Calculated properties

kesterite-type CZGSe
functional: DD-r²SCANH with spin-orbit coupling
calculated band gap: 1.09 eV
experiment: band gap 1.38 eV (powder, diffuse reflectance)

Cd₂ZnTe₃ in Cc
functional: HSE
calculated band gap: 1.66 eV